crystal; space group; system; measured; theory; result
TiTaSi2; P4/mmm; on the lattice of TiTaAl2; -; DFT (LDA); near-Fermi-level density of states (DOS, window half-width ≈ 0.2 eV) 0.662 states/eV per atom
cubic Nb; Im3̄m, cubic; at 5 GPa; Nb (Im-3m) at ambient pressure: volume 18.07 Å³/atom (diffraction); GFN1-xTB (tight binding); average volume per atom 18.3 A^3/atom